Task: estimate the r²SCAN result for tetragonal BaCdBiF (space group P4/nmm, No. 129) (uniaxial [001] strain of -2%).
Answer: volume per atom 27 Å3/atom

Q: What does GGA-PBE give for B1 tin carbide?
A: The volume per atom is 14 Å3/atom.

Task: estimate the PET-MAD-S 1.6 (machine-learned potential) result for trigonal ordered Mg₀.₅Cd₀.₅Te (space group P3m1, No. 156) (biaxial ε∥ = -1.5%, (0001) plane).
Answer: volume per atom 34 Å3/atom

Task: estimate the MACE-MPA-0 (machine-learned potential) result for trigonal CuIn (space group P3̄m1, No. 164).
Answer: volume per atom 19 Å3/atom

Task: estimate the GGA-PBE result for tetragonal SrBeTiPb₂ (space group P4/nmm, No. 129) (biaxial ε∥ = -1.5%, (001) plane).
Answer: volume per atom 25 Å3/atom

Q: What does MACE-MPA-0 (machine-learned potential) give for orthorhombic WMoIrPt (space group Pmm2, No. 25) (uniaxial [001] strain of -1%)?
A: The volume per atom is 15 Å3/atom.

Q: What does GGA-PBEsol give for rhombohedral CoAsO₃ (space group R3c, No. 161) (biaxial ε∥ = +3%, (0001) plane)?
A: The volume per atom is 11 Å3/atom.

When MnSe (P63mc) is measured, the volume is 24.70 Å³/atom (diffraction).
Task: estimate the PET-OMat-S (machine-learned potential) result for NiAs-type manganese selenide.
Answer: volume per atom 19 Å3/atom